Computed values

compound  space group  case  method  remark  result  experiment
Ga5AgS8  F-43m  on the lattice of Sc5AgS8  DFT (LDA)  -  average DOS within approximately ±0.4 eV of the Fermi level 0.263 states/eV per atom  -
MnCdZnO3  P-3m1  -  r2SCAN+rVV10  not the ground state  formation energy per atom -1.58 eV per atom  -
tetragonal TiPdRhGa intermetallic  I-4m2  -  DFT-PBEsol  doubtful  bulk resistivity at room temperature 40.3 μΩ cm  -
rhombohedral lithium scandium tin oxide LiScSn2O6  R3  -  DFT-PBEsol  -  elastic constant C44 76.38 GPa; maximum zone-centre vibrational frequency of the computational cell 671.1 cm-1; ν_VRH 0.278; longitudinal sound velocity v_l (polycrystalline) 6.572 km s⁻¹; transverse elastic wave velocity in the polycrystal 3.646 km s⁻¹; Debye temperature derived from elastic moduli 536.0 K  -
cubic Ti2CrFe intermetallic  Fm-3m  -  DFT-r2SCAN  doubtful  atomic volume 13.8 Å^3/atom  -
hexagonal BaAu intermetallic  P63/mmc  -  TM  -  average DOS within approximately ±0.2 eV of the Fermi level 0.660 states/eV per atom; ⟨v_F⟩ 4.521 10⁵ m/s  -
Y2S2Se  Immm  -  GW (G0W0 from PBEsol)  -  computed band gap 2.96 eV  -
trigonal ordered Cs1.5Rb0.5NaP  P3m1  -  DFT-PBEsol  -  atomic volume 36.3 Å^3/atom  -
tetragonal Hf2Zr8CuAu intermetallic  I4/mmm  -  r2SCAN+SOC  -  atomic volume 21.6 Å^3/atom  -
orthorhombic BiPO4  Cmcm  at 6 GPa  DFT-r2SCAN  -  atomic volume 12.6 Å^3/atom  BiPO4 (P21/m) at ambient pressure: volume = 13.44 Å³/atom (diffraction)
VSi2  Cmcm  -  DFT-HSE06  -  lowest ω_opt(Γ) (< 0 if imaginary) 145.0 cm-1  -
monoclinic BaPb2Br5Cl  Cm  -  DFT-r2SCAN  -  atomic volume 36.5 Å^3/atom  -